First-principles data

Within DFT-r2SCAN, AcCoH6 [#166] is found to have a heat of formation of -0.49 eV per atom. ordered Rb1.25K0.75O [#6] was studied in DFT-HSE06, where its computed band gap Eg equals 3.46 eV. Cs5V2Sb2As2 [#12] was studied in DFT-HSE06, where its computed band gap Eg equals 0.42 eV. Th2Po [P4/nmm] was studied in r²SCAN+rVV10, where its heat of formation equals -0.40 eV per atom. Within DFT-r2SCAN, LaTiOsO6 [P2/m] is found to have a magnetization M of 0.00 μ_B/atom. Ag2Te [#224] was studied in DFT-PBE, where its volume equals 37.8 Å³/atom. In experiments on Ag2Te (P21/c), the volume is 22.61 Å³/atom (diffraction). Within DFT-PBEsol, LiZr2Tc [Fm-3m] is found to have an ωln of 14.7 meV, a clean-limit London penetration depth of 45 nm, a superconducting coherence length in the clean limit of 142 nm, a relative spread of the superconducting gap Δk across the Fermi surface of 23 % and a twice the first moment of the Eliashberg function α²F(ω) of 231 meV². MnI2 [#58] was studied in r²SCAN+U+rVV10, where its FM stabilisation energy against the most favourable competing order equals -24 meV per magnetic atom. Within r²SCAN fit to orders, Monte Carlo, K2HgPdF6 [#14] (transition: Néel) is found to have a T_N (fit to magnetic configurations) of 38 K. Within DFT-r2SCAN, TiAl3-type TaPd3 is found to have a heat of formation of -0.48 eV per atom. When it is measured, the formation enthalpy is -144.4 kJ/mol (direct synthesis calorimetry at 1473 K). Within DFT-r2SCAN, Mn3ReN4 [#215] is found to have a volume of 12.0 Å³/atom. HgB2O3F2 [#5] was studied in r²SCAN+rVV10, where its computed lowest direct bandgap equals 2.96 eV.